Simulation summary

Rb3NbO8 in I-42m | HSE06 hybrid DFT | computed band gap E$_{g}$: 4.64 eV
BiCdLi in Cmcm, orthorhombic | DFT-LDA | computed band gap E$_{g}$: 0.00 eV
MgSc2Co in P4/mmm | r2SCAN+SOC | computed band gap E$_{g}$: 0.00 eV
TlSrO$_{6}$Br in P312, trigonal | r2SCAN meta-GGA | computed band gap E$_{g}$: 1.27 eV
C2H5F6N2As in P21/c | rVV10 | computed band gap E$_{g}$: 4.82 eV
PbSiGe$_{2}$ in Pmm2, orthorhombic, with the lattice vectors of SnSiGe$_{2}$ | TASK | computed band gap E$_{g}$: 0.00 eV
C14H18Br2At2N2 in P-1, at 4.5 GPa | r2SCAN meta-GGA | computed band gap E$_{g}$: 2.29 eV
Pt$_{3}$Mo in Pm$\bar{3}$m, cubic, (001) plane strained biaxially by +1.5% | PBEsol+DMFT | computed band gap E$_{g}$: 0.00 eV
Cr$_{3}$B$_{4}$ in Immm, orthorhombic | HSE06 hybrid DFT | computed band gap E$_{g}$: 0.00 eV; vs experimental value: band gap 0 eV (metallic, no gap)
Fe$_{7}$LaO$_{12}$ in Im$\bar{3}$, cubic | r2SCAN meta-GGA | computed band gap E$_{g}$: 0.00 eV
AgAu$_{8}$ in I4/mmm, tetragonal | HISS | computed band gap E$_{g}$: 0.00 eV
TiMg$_{8}$Si$_{3}$S$_{16}$ in Pm, monoclinic | HSE06 hybrid DFT | computed band gap E$_{g}$: 3.19 eV
K2PtC6N6 in P-31m | AM05 | computed band gap E$_{g}$: 5.78 eV
NiIrCa in Imma, orthorhombic | HISS | computed band gap E$_{g}$: 0.00 eV
Ge$_{3}$S$_{4}$Te$_{2}$ in C2/m, monoclinic | optB86b-vdW | computed band gap E$_{g}$: 0.00 eV
In$_{4}$Sb$_{3}$Se in Cmmm, orthorhombic | HSE06 hybrid DFT | computed band gap E$_{g}$: 0.00 eV
ordered CdS$_{0.5}$Te$_{0.5}$ in R3m, rhombohedral, R3m ordering, 25% unlike pairs | HSE06 hybrid DFT | computed band gap E$_{g}$: 0.87 eV
InOBr (indium oxybromide) in Pmmn, orthorhombic, with the lattice vectors of TlOBr | DFT-LDA | computed band gap E$_{g}$: 1.67 eV
ordered GeSe$_{0.5}$Te$_{0.5}$ in P2$_{1}$/m, monoclinic, shear strain of +2.25% between the [100] and [010] directions | HSE06@PBE (remark: doubtful: the k-points may have missed a band edge, or a crossing of bands) | computed band gap E$_{g}$: 0.48 eV
Al2ClBr5 in Pm | r2SCAN+D3(BJ) | computed band gap E$_{g}$: 4.38 eV
Ga$_{3}$AlTe$_{3}$Se in Cm, monoclinic, (001) plane strained biaxially by +1% | PBE0 | computed band gap E$_{g}$: 1.93 eV
Zn$_{3}$HgPb$_{3}$S$_{7}$ in R3m, rhombohedral | HSE06 hybrid DFT | computed band gap E$_{g}$: 1.32 eV
BiNbO$_{4}$ (bismuth niobate) in Cmcm, orthorhombic, with the lattice vectors of BiVO$_{4}$ | HSE06 hybrid DFT | computed band gap E$_{g}$: 3.27 eV; vs experimental value: unstrained BiNbO4 (Pnna): band gap 3.08 eV (powder, diffuse reflectance)
Fe6GaGe in P-6m2, -2% biaxial strain in the (0001) plane | DFT (PBEsol) | computed band gap E$_{g}$: 0.00 eV
BaGe$_{3}$Te$_{4}$ in Pm, monoclinic | PBEsol+SOC | computed band gap E$_{g}$: 0.42 eV
Al$_{5}$FeCr$_{4}$ in P4/mmm, tetragonal, with the lattice vectors of Ti$_{4}$FeAl$_{5}$ | DFT (PBEsol) | computed band gap E$_{g}$: 0.00 eV
Mg5RhZn in P4/mmm | r2SCAN+SOC | computed band gap E$_{g}$: 0.00 eV
C16F8I2 in P21/c | DFT-LDA | computed band gap E$_{g}$: 2.08 eV
Pd8Sn2Bi in C2/m, +1.6% uniaxial strain along [100] | HISS | computed band gap E$_{g}$: 0.00 eV
Sn$_{2}$Al$_{2}$TeSe in P2/m, monoclinic | rev-vdW-DF2 | computed band gap E$_{g}$: 0.00 eV
ordered Cd$_{0.25}$Zn$_{0.75}$O in P$\bar{4}$m2, tetragonal | HSE06 hybrid DFT | computed band gap E$_{g}$: 1.81 eV; vs experimental value: Cd0.25Zn0.75O (alloy, P63mc): band gap 2.46 eV (film, near-band-edge luminescence)
Co2VSi2 in I4/mmm, on the lattice of Co2ZrSi2 | DFT-LDA | computed band gap E$_{g}$: 0.00 eV